First-principles data

Compound  Space group  Case  lab value  Method  Remark  Result
cubic Cs2CdPbI6  Fm-3m  -  -  PBEsol+D3  -  calculated smallest direct gap 1.649 eV
orthorhombic TiTaSiGe  Pmm2  (010) biaxial strain, ε = -1.6%  -  PET-OMAD-S (machine-learned potential)  -  energy relative to the unstrained cell 3.299 meV/atom; mean in-plane stress, positive in tension -2.225 GPa
cubic Au2NiSn  Fm-3m  -  -  DFT-LDA  -  energy of formation 0.0 eV/atom
orthorhombic FeCo5Pt6  Cmmm  -  -  EAM (force field)  -  shear modulus (Hill average) 64.71 GPa; Young's modulus (Hill average) 177.6 GPa; Poisson's ratio (Hill average) 0.372; longitudinal speed of sound in a polycrystal 4.410 km/s; transverse speed of sound in a polycrystal 1.989 km/s; elastic Debye temperature 285.0 K
orthorhombic Na9Ga4  Cmcm  at a pressure of 2 GPa  -  GGA-PBEsol  -  volume 23 Å³/atom
Cs2TlNiF6  Fm-3m  -  -  r²SCAN  -  density of states within about 0.2 eV of the Fermi level 0.222 states/eV per atom; spin polarisation near the Fermi level 99.79 %; largest spin moment on one atom 1.229 μB
orthorhombic MnNiF4  Cmmm  -  -  RPBE  -  largest spin moment on one atom 4.045 μB
Re2MoO9  Cmmm  -  -  CHGNet 0.3.0 (machine-learned potential)  -  lowest optical phonon at the zone centre (negative if imaginary) -49.65 cm⁻¹
tetragonal Pd12ZnAl3  P4/mmm  -  -  PET-OMat-S (machine-learned potential)  -  elastic constant C44 72.45 GPa; Poisson's ratio (Hill average) 0.389
L12 NbRh3  -  -  -  GGA-PBE  without LO-TO splitting  top optical phonon 209 cm-1
1T-NbSe2  P-3m1  -  NbSe2 (P-6m2): volume = 22.24 Å³/atom (diffraction)  rev-vdW-DF2  -  volume 22 Å³/atom
SrFe4Sb12  Im-3  -  -  GGA-PBE  -  net moment 0.1 μB/atom
monoclinic FeCo2Pt  C2/m  -  -  EAM (force field)  -  volume 12 Å³/atom
rhombohedral Si7C6Ge  R3m  at a pressure of 2 GPa  -  r²SCAN+rVV10  -  change in volume -2.635 %
Li2In2SeS3  C2  -  -  r²SCAN  -  density 3.674 g/cm³; mean distance to the nearest neighbour 2.463 Å; lattice constant a 12.72 Å; lattice constant b 5.746 Å; lattice constant c 5.808 Å; β of the conventional cell 116.9 °
trigonal Hg3S2Se  P31m  -  -  PET-OMat-S (machine-learned potential)  -  energy of formation -0.1 eV/atom
orthorhombic Al3B4N6P  Imm2  (100) biaxial strain, ε = +3%  -  GGA-PBE  -  lattice constant a 2.731 Å; lattice constant b 2.959 Å; lattice constant c 31.24 Å; density 3.147 g/cm³; mean distance to the nearest neighbour 1.722 Å; shortest distance from B to its first shell of neighbours 1.621 Å
TaNbN2  C2/m  -2.4% uniaxial strain along [100], other dimensions held  -  r²SCAN  -  calculated band gap 0.0 eV
hexagonal Pt2Si3  P6_3/mmc  uniaxial [1-100] strain of +2%  -  PET-OMat-S (machine-learned potential)  -  energy relative to the unstrained cell 1.867 meV/atom; uniaxial stress, positive in tension 1.856 GPa
orthorhombic NiAuSn8  C222  (001) plane strained biaxially by +3%, remaining dimensions unchanged  -  GGA-PBE  -  density of states within about 0.2 eV of the Fermi level 0.487 states/eV per atom; mean in-plane stress, positive in tension 2.920 GPa
trigonal FeNiSbBr  P3m1  -  -  GGA-PBEsol  -  lattice constant a 3.860 Å; lattice constant c 5.370 Å; density 7.578 g/cm³; mean distance to the nearest neighbour 2.560 Å
SnSiO4  P2  -  -  r²SCAN  -  mean electron mass 0.49 m_e
monoclinic Ga4P2AsSb  Cm  -  -  PBEsol+D3(BJ)  -  volume 22 Å³/atom
tetragonal NbP  I4_1md  at a pressure of 6 GPa  NbP (I41md) at ambient pressure: highest zone-centre phonon = 391 cm⁻¹ (single crystal, Raman at room temperature)  optB88-vdW  without LO-TO splitting  top optical phonon 398 cm-1